{"formula": "MnCo3B2", "sg": "Fmm2", "xc": "r²SCAN", "a-axis length [angstrom]": 4.193, "unit cell dimension b [angstrom]": 7.176, "lattice constant c [angstrom]": 7.077, "ρ_calc [g cm⁻³]": 7.902, "average nearest-neighbor distance ⟨d_NN⟩ [angstrom]": 2.124, "average distance between Mn and its 15 nearest neighbours [angstrom]": 2.482}
{"formula": "U2PdS4", "sg": "Fdd2", "xc": "GGA-PBEsol", "a-axis length [angstrom]": 10.38, "unit cell dimension b [angstrom]": 13.04, "lattice constant c [angstrom]": 8.041, "lab value": "a = 10.725, b = 13.148, c = 8.381 Å (diffraction, on the paper's own axes)"}
{"formula": "Cu2Ga2Se3Te", "sg": "C2", "case": "Hg substituting for Ga, 12.5% Hg", "xc": "r²SCAN", "a-axis length [angstrom]": 12.78, "unit cell dimension b [angstrom]": 5.713, "lattice constant c [angstrom]": 5.721, "average distance from the dopant site to its 4 nearest neighbors [angstrom]": 2.670, "relative change in volume per atom [%]": 1.294}
{"formula": "Mg2TiGa", "sg": "P4/mmm", "case": "Sc substituting for Ti, 1 in 8", "xc": "r²SCAN", "a-axis length [angstrom]": 4.073, "lattice constant c [angstrom]": 4.347, "average distance from the dopant site to its 12 nearest neighbors [angstrom]": 2.995, "relative change in volume per atom [%]": 1.394}
{"formula": "Mg4Co", "sg": "C2/c", "case": "Fe substituting for Co, 1 in 6", "xc": "GGA-PBEsol", "a-axis length [angstrom]": 7.851, "unit cell dimension b [angstrom]": 12.65, "lattice constant c [angstrom]": 5.138, "average distance from the dopant site to its 10 nearest neighbors [angstrom]": 2.636, "relative change in volume per atom [%]": 0.111}
{"formula": "tetragonal WO3", "sg": "P4/ncc", "case": "Fe incorporated on the W sublattice, on 1 of 8 sublattice sites", "xc": "r²SCAN", "a-axis length [angstrom]": 5.188, "lattice constant c [angstrom]": 7.892, "average distance from the dopant site to its 5 nearest neighbors [angstrom]": 1.809, "relative change in volume per atom [%]": -1.929}
{"formula": "wolframite-type ScNbO4", "case": "S incorporated on the O sublattice (next to 1 Nb and 2 Sc), on 1 of 16 sublattice sites", "xc": "GGA-PBEsol", "a-axis length [angstrom]": 4.922, "unit cell dimension b [angstrom]": 5.722, "lattice constant c [angstrom]": 5.114, "average distance from the dopant site to its 3 nearest neighbors [angstrom]": 2.424, "relative change in volume per atom [%]": 4.081}
{"formula": "Mg2IrInO6", "sg": "R3", "case": "Ru incorporated on the Ir sublattice, on 1 of 4 sublattice sites", "xc": "r²SCAN", "remark": "not the ground state", "a-axis length [angstrom]": 5.214, "lattice constant c [angstrom]": 14.03, "average distance from the dopant site to its 6 nearest neighbors [angstrom]": 1.968, "relative change in volume per atom [%]": -0.081}
{"formula": "Mg4PtSi2", "sg": "R-3m", "xc": "r²SCAN", "a-axis length [angstrom]": 4.398, "lattice constant c [angstrom]": 25.24}
{"formula": "AgCuAsO4", "sg": "I-4", "case": "Cd incorporated on the Ag sublattice, on 1 of 4 sublattice sites", "xc": "r²SCAN", "a-axis length [angstrom]": 5.609, "lattice constant c [angstrom]": 6.159, "average distance from the dopant site to its 4 nearest neighbors [angstrom]": 2.266, "relative change in volume per atom [%]": 2.367}
{"formula": "ZrAu5Ag2", "sg": "I4/mmm", "xc": "GGA-PBEsol", "a-axis length [angstrom]": 4.212, "lattice constant c [angstrom]": 15.66, "ρ_calc [g cm⁻³]": 15.44, "average nearest-neighbor distance ⟨d_NN⟩ [angstrom]": 2.858, "average distance between Zr and its 12 nearest neighbours [angstrom]": 2.912}
{"formula": "Pb3O4", "sg": "P4_2/mbc", "case": "Na incorporated on the Pb sublattice (6-fold site), on 1 of 12 sublattice sites", "xc": "r²SCAN", "a-axis length [angstrom]": 8.667, "lattice constant c [angstrom]": 6.769, "average distance from the dopant site to its 6 nearest neighbors [angstrom]": 2.342, "relative change in volume per atom [%]": -3.228}
{"formula": "Ta2AlC MAX phase", "case": "Co incorporated on the Ta sublattice, on 1 of 16 sublattice sites", "xc": "r²SCAN", "a-axis length [angstrom]": 3.077, "lattice constant c [angstrom]": 13.77, "average distance from the dopant site to its 3 nearest neighbors [angstrom]": 2.075, "relative change in volume per atom [%]": -1.191}
{"formula": "Hf2AlN MAX phase", "sg": "P6_3/mmc", "xc": "r²SCAN", "a-axis length [angstrom]": 3.180, "lattice constant c [angstrom]": 14.28}
{"formula": "CdZn5O6", "sg": "C2/m", "xc": "r²SCAN", "a-axis length [angstrom]": 15.98, "unit cell dimension b [angstrom]": 3.061, "lattice constant c [angstrom]": 5.339}
{"formula": "TiCoGe", "sg": "P31m", "case": "Ag incorporated on the Ti sublattice, on 1 of 9 sublattice sites", "xc": "GGA-PBEsol", "a-axis length [angstrom]": 6.102, "lattice constant c [angstrom]": 3.727, "average distance from the dopant site to its 15 nearest neighbors [angstrom]": 2.864, "relative change in volume per atom [%]": 0.654}
{"formula": "Ti3ZrO", "sg": "Pm-3m", "xc": "r²SCAN", "a-axis length [angstrom]": 4.245, "ρ_calc [g cm⁻³]": 5.444, "average nearest-neighbor distance ⟨d_NN⟩ [angstrom]": 2.298, "average distance between Ti and its 2 nearest neighbours [angstrom]": 2.123}
{"formula": "kesterite-type Cu2ZnSnSe4", "case": "Rh incorporated on the Cu sublattice (site 2 of 2), on 1 of 10 sublattice sites", "xc": "r²SCAN", "a-axis length [angstrom]": 5.727, "lattice constant c [angstrom]": 11.35, "average distance from the dopant site to its 4 nearest neighbors [angstrom]": 2.412, "relative change in volume per atom [%]": 0.730}
{"formula": "U3Fe2PtGa3", "sg": "P3", "case": "Cu incorporated on the Fe sublattice (next to 6 Ga and 3 U), on 1 of 6 sublattice sites", "xc": "GGA-PBEsol", "remark": "doubtful", "a-axis length [angstrom]": 6.625, "lattice constant c [angstrom]": 3.981, "average distance from the dopant site to its 9 nearest neighbors [angstrom]": 2.657, "relative change in volume per atom [%]": 1.301}
{"formula": "tetragonal YC2", "sg": "I4/mmm", "case": "Mo substituting for Y, 1 in 16", "xc": "r²SCAN", "a-axis length [angstrom]": 3.644, "lattice constant c [angstrom]": 6.161, "average distance from the dopant site to its 10 nearest neighbors [angstrom]": 2.476, "relative change in volume per atom [%]": -2.102}
{"formula": "TaNb2CN2", "sg": "P3m1", "case": "Se incorporated on the C sublattice (site 1 of 2), on 1 of 8 sublattice sites", "xc": "r²SCAN", "a-axis length [angstrom]": 3.022, "lattice constant c [angstrom]": 16.80, "average distance from the dopant site to its 6 nearest neighbors [angstrom]": 2.409, "relative change in volume per atom [%]": 2.616}
{"formula": "Mg2PtPd", "sg": "Cmmm", "case": "Au incorporated on the Pt sublattice, 12.5% Au substitution", "xc": "r²SCAN", "a-axis length [angstrom]": 6.055, "unit cell dimension b [angstrom]": 6.884, "lattice constant c [angstrom]": 3.004, "average distance from the dopant site to its 12 nearest neighbors [angstrom]": 2.857, "relative change in volume per atom [%]": 0.773}
{"formula": "RuPdGaAl", "sg": "Pmmm", "xc": "r²SCAN", "a-axis length [angstrom]": 3.078, "unit cell dimension b [angstrom]": 4.204, "lattice constant c [angstrom]": 4.227}
{"formula": "LaGa3Al", "sg": "I4mm", "xc": "r²SCAN", "a-axis length [angstrom]": 4.517, "lattice constant c [angstrom]": 10.14, "ρ_calc [g cm⁻³]": 6.016, "average nearest-neighbor distance ⟨d_NN⟩ [angstrom]": 2.707, "minimum nearest-neighbour distance [angstrom]": 2.498}
{"formula": "In3GaAl4N8", "sg": "Pm", "xc": "r²SCAN", "a-axis length [angstrom]": 7.767, "unit cell dimension b [angstrom]": 3.255, "lattice constant c [angstrom]": 7.807}
{"formula": "CaPtPdGa2", "sg": "P4/nmm", "xc": "r²SCAN", "a-axis length [angstrom]": 4.146, "lattice constant c [angstrom]": 10.84}
{"formula": "Sc6PtTe2", "sg": "P-62m", "xc": "r²SCAN", "a-axis length [angstrom]": 7.792, "lattice constant c [angstrom]": 3.804, "ρ_calc [g cm⁻³]": 5.978, "average nearest-neighbor distance ⟨d_NN⟩ [angstrom]": 2.883, "minimum nearest-neighbour distance [angstrom]": 2.696}
{"formula": "Y4ScAs5", "sg": "I4/m", "case": "Ca incorporated on the Sc sublattice, on 1 of 4 sublattice sites", "xc": "r²SCAN", "a-axis length [angstrom]": 9.141, "lattice constant c [angstrom]": 5.791, "average distance from the dopant site to its 6 nearest neighbors [angstrom]": 2.959, "relative change in volume per atom [%]": 1.197}
{"formula": "1T-SnSe2", "case": "Li incorporated on the Sn sublattice, on 1 of 9 sublattice sites", "xc": "r2SCAN+rVV10", "a-axis length [angstrom]": 3.867, "lattice constant c [angstrom]": 5.756, "average distance from the dopant site to its 6 nearest neighbors [angstrom]": 2.718, "relative change in volume per atom [%]": -5.838}
{"formula": "PdNi2Au3Sn6", "sg": "P-3m1", "xc": "r²SCAN", "a-axis length [angstrom]": 4.138, "lattice constant c [angstrom]": 16.29, "ρ_calc [g cm⁻³]": 10.50, "average nearest-neighbor distance ⟨d_NN⟩ [angstrom]": 2.661, "minimum nearest-neighbour distance [angstrom]": 2.629}
{"formula": "Fe13Ge3", "sg": "Pm-3m", "case": "Co incorporated on the Ge sublattice, on 1 of 6 sublattice sites", "xc": "r²SCAN", "a-axis length [angstrom]": 5.762, "average distance from the dopant site to its 8 nearest neighbors [angstrom]": 2.455, "relative change in volume per atom [%]": -0.394}
{"formula": "RbCl2", "sg": "I4/mmm", "xc": "GGA-PBEsol", "a-axis length [angstrom]": 4.484, "lattice constant c [angstrom]": 20.34}